formula; symmetry; system; theory; remark; result; measured
As2 Mg6 Mn1; P-62m; -1.5% [0001] uniaxial strain; PBEsol+SOC; -; "mean density of states in a window of roughly ±0.2 eV centred on EF 0.616 states/eV per atom; maximum atom-resolved spin moment 3.395 Bohr magnetons; maximum absolute site-resolved orbital moment m_orb 0.031 Bohr magnetons"; -
C2 Nb1 Zr1; P-6m2; under 5 GPa; PBEsol+DMFT; -; "largest persistent d-electron local moment in the paramagnet 0.060 Bohr magnetons; maximum short-time (τ = 0) d-shell moment 1.654 Bohr magnetons; m*/m_band 1.031"; -
As1 Lu2 O2; I4/mmm; -; HSE06; -; calculated Eg 0.00 eV; -
Li2CuSbS4; Pc; -; CHGNet 0.3.0 (machine-learned potential); -; V/N 21.4 Å³ per atom; -
Fe3 Ta4 V1; I4/mmm; -; PBEsol; -; heat of formation -0.15 eV atom⁻¹; -
As1 Cu3 S4; Pmc2_1; -; PBEsol+DMFT; -; calculated Eg 0.00 eV; As1 Cu3 S4 (Pmn21): band gap 1.24 eV
LiAs3O8; C2/m; +1.5% biaxial strain in the (001) plane; GW (G₀W₀@HSE06); -; calculated direct band gap 4.369 eV; -
C4H3OsO4P; Cc; in the C4H3FeO4P lattice; rev-vdW-DF2; doubtful; harmonic mean of the directional hole effective masses 4.777 m_0; -
Li2 O6 S1 Si1; R3; -; HSE06; -; "elastic constant C13 8.08 GPa; elastic constant C33 137.4 GPa; elastic constant C44 23.24 GPa; polycrystalline Poisson's ratio ν (Hill average) 0.255"; -
B4 Nb3; Immm; (010) plane strained biaxially by +1.6%; vdW-DF; -; calculated Eg 0.00 eV; unstrained B4 Nb3 (Immm): band gap 0 eV (metallic, no gap)
Mo1 Rh6 Sn1; P4/mmm; -; PBEsol+DMFT; -; "largest persistent d-electron local moment in the paramagnet 0.095 Bohr magnetons; maximum short-time (τ = 0) d-shell moment 1.776 Bohr magnetons; m*/m_band 1.156"; -
C6I2N4S2; P21/c; at 6 GPa; r2SCAN+D3(BJ); -; calculated direct band gap 0.533 eV; -
Al4 Ba2 Ga3 Ge1; P-4m2; (001) plane strained biaxially by +4.5%; r²SCAN; -; out-of-plane strain normal to (001) -2.908 %; -
Cd4 Mg1 Te7 Zn2; Imm2; +2% [100] uniaxial strain; r²SCAN; -; "harmonic mean of the directional hole effective masses 0.276 m_0; strain energy Es 1.744 meV/atom; uniaxial tensile stress (negative in compression) 0.874 GPa"; -
Cu2 Mo1 Ti5; I4/mmm; -; vdW-DF-C09; -; mean density of states in a window of roughly ±0.2 eV centred on EF 1.348 states/eV per atom; -
F6 In2 Ti1; P-3m1; uniaxial strain ∥ [1-100]: +2.4%, transverse dimensions constant; r²SCAN; -; calculated Eg 2.67 eV; -
Ge1 Nb1 Ta1; P4/nmm; -; r²SCAN; -; "R(589 nm) 49.07 %; index of refraction at 589 nm 3.926; index of refraction at 193 nm 2.174; 193 nm extinction coefficient 2.050"; -
BiGa2FeO6; R3; -; r2SCAN+rVV10; not the ground state; calculated Eg 1.37 eV; -
Cu3 F1 O4 S1; P-43m; -; PBEsol; -; "mean density of states in a window of roughly ±0.2 eV centred on EF 0.693 states/eV per atom; elastic constant C11 105.1 GPa; elastic constant C12 113.3 GPa; elastic constant C44 -51.00 GPa"; -
Mg4 S1 Se2 Te1; Pmm2; under 2 GPa; r²SCAN; doubtful; harmonic mean of the directional hole effective masses 0.652 m_0; -
VCrGaC; P63mc; -; LDA; -; heat of formation -0.40 eV atom⁻¹; -
Ba3 Ga1 O1; Pm-3m; -; PBEsol; -; heat of formation -1.21 eV atom⁻¹; -
Cr1 Ni4 Y1; F-43m; -; LDA; -; magnetic moment 0.82 μB per atom; -
Cu3 Ga1; Fm-3m; -; MACE-MPA-0 (machine-learned potential); -; V/N 12.7 Å³ per atom; -
SrPbF6; R-3; -; PBEsol; -; V/N 20.8 Å³ per atom; SrPbF6 (P42/mmc): volume 15.20 Å³/atom (diffraction)
Fe3Co2Ni7; C2; -; r²SCAN; -; "mean density of states in a window of roughly ±0.4 eV centred on EF 0.568 states/eV per atom; spin polarization P close to the Fermi level -50.35 %; maximum atom-resolved spin moment 3.105 Bohr magnetons"; -
Mo2 Nb1 W5; P4/mmm; -; PBEsol; -; V/N 15.8 Å³ per atom; -
LiNbO3-type ZnTiO3; R3c; +1.5% shear strain between [0001] and [1-100]; HSE06; -; "calculated direct band gap 4.617 eV; strain energy Es 0.496 meV/atom; shear stress 1.025 GPa"; unstrained ZnTiO3 (R-3): band gap 3.06 eV
Co1 Fe6 Mn1 Pt2; P4mm; -; PBEsol; -; "mean density of states in a window of roughly ±0.2 eV centred on EF 0.954 states/eV per atom; spin polarization P close to the Fermi level -14.12 %; maximum atom-resolved spin moment 2.916 Bohr magnetons"; -
ErIrSi3; I4mm; +1.6% uniaxial strain along [001]; PBEsol; -; calculated Eg 0.00 eV; -
Nb2RuCo3; R-3m; -; TM; -; mean density of states in a window of roughly ±0.2 eV centred on EF 1.494 states/eV per atom; -
Rb4TeSSe4; Cm; +1.6% biaxial strain in the (100) plane; MACE-MPA-0 (machine-learned potential); -; V/N 37.7 Å³ per atom; -